First-principles data

cubic O4 P1 Y1 (F-43m, No. 216) by DD-r²SCANH with spin-orbit coupling → DD-r²SCANH direct–fundamental gap difference E_g,dir − E_g 0.00 eV
trigonal Ca1 Mn1 O6 Te1 (P312, No. 149) by r2SCAN → largest site-resolved magnetic moment 2.50 μB, μ_0M 0.00 T, magnetic energy difference ΔE = E_other − E_FM (lowest-energy other order) -4 meV per magnetic atom
monoclinic F2 O1 Th1 (C2/m, No. 12) by r2SCAN → heat of formation -4.30 eV per atom; vs experimental value: F2 O1 Th1 (phase not stated): formation enthalpy -398.8 kcal/mol
trigonal Li2 N2 Zr1 (P-3m1, No. 164) by rev-vdW-DF2 → volume 10.1 Å^3/atom
tetragonal As1 Co4 Ga1 Mn2 (P4/mmm, No. 123) by r2SCAN → net spin moment 1.26 μ_B/atom
tetragonal Ca1 O4 W1 (I41/amd, No. 141) by r2SCAN → calculated lowest direct bandgap 4.92 eV
trigonal Li1 Rh1 Se2 (P-3m1, No. 164) by PBEsol → calculated lowest direct bandgap 0.54 eV
hexagonal Be2 C2 Sc1 (P63/mmc, No. 194) by r2SCAN → calculated bandgap energy 0.00 eV
Li4Ba3Sn8 (C2/m) by r2SCAN → net spin moment 0.00 μ_B/atom
triclinic Al2 Se6 Si1 Sn1 (P1, No. 1) by HSE06 → calculated bandgap energy 2.95 eV
monoclinic F5 Na2 Ni1 (C2/c, No. 15) by r²SCAN+U → net spin moment 0.00 μ_B/atom
antifluorite Be2Si by HSEsol → volume 12.1 Å^3/atom
marcasite-type OsP2 (Pnnm, No. 58) by PBE → volume 14.9 Å^3/atom; vs experimental value: volume 14.64 Å³/atom (diffraction)
triclinic Cl3 H1 O3 S2 (P-1, No. 2) by r²SCAN+D4 → calculated density 2.25 g cm⁻³, formation energy ΔE_cp relative to the most competing phases 217 meV atom⁻¹
tetragonal B1 Li3 N2 (I4/mmm, No. 139) by r²SCAN+rVV10 → heat of formation -0.89 eV per atom; vs experimental value: B1 Li3 N2 (P42/mnm): formation enthalpy -534.5 kJ/mol (high-temperature oxide melt drop solution calorimetry)
orthorhombic Fe2 Sc1 Si2 Ti1 (Pmn21, No. 31) by PBE → net spin moment 0.00 μ_B/atom
orthorhombic Ca2 Ni5 O8 (Immm, No. 71) by r²SCAN+U → heat of formation -1.46 eV per atom
orthorhombic Al2 Be3 Ni1 (Cmcm, No. 63) by PBEsol → volume 10.3 Å^3/atom
Ba2BiCuSe4 (I-42d) by r²SCAN+rVV10 → net spin moment 0.00 μ_B/atom
CsLiTe (Cmce) by HSE06 → calculated lowest direct bandgap 3.04 eV
FeRe2O8 (Pmn21) by r²SCAN+U → largest site-resolved magnetic moment 3.45 μB, μ_0M 0.00 T, magnetic energy difference ΔE = E_other − E_FM (lowest-energy other order) -1 meV per magnetic atom
2H-MoTe2 by HSE06 with spin-orbit coupling → minimum direct gap minus fundamental gap from HSE06 with spin-orbit coupling 0.12 eV, decrease in the HSE06 bandgap on including SOC 0.04 eV
CrFeCoGe (I-4m2) by r2SCAN → volume 11.8 Å^3/atom
tetragonal F6 Li2 Os1 (P42/mnm, No. 136) by r2SCAN → heat of formation -2.50 eV per atom
trigonal Br2 C1 Ti2 (P-3m1, No. 164) by r²SCAN+rVV10 → heat of formation -1.28 eV per atom
hexagonal H1 Mn3 Os1 (P63/mmc, No. 194) by r2SCAN → largest site-resolved magnetic moment 3.11 μB, μ_0M 0.00 T, modulus of the electron spin polarization P(E_F) 0.0 %
orthorhombic Ag1 Br2 Cs1 (Cmcm, No. 63) by r2SCAN → calculated density 4.83 g cm⁻³, formation energy ΔE_cp relative to the most competing phases -12 meV atom⁻¹
orthorhombic Cs1 Ga1 S3 Zn1 (P2221, No. 17) by r2SCAN → calculated lowest direct bandgap 2.52 eV
hexagonal Cs2 F6 Mn1 Pb1 (P63/mmc, No. 194) by r²SCAN+U → heat of formation -2.87 eV per atom
KNb4O6 (P4/mmm) by PBE → net spin moment 0.00 μ_B/atom
tetragonal Al6 Mo1 Pt1 (P4/nmm, No. 129) by r2SCAN → volume 20.0 Å^3/atom
CsPF6 (P63/mmc) by HSE06 → calculated lowest direct bandgap 9.86 eV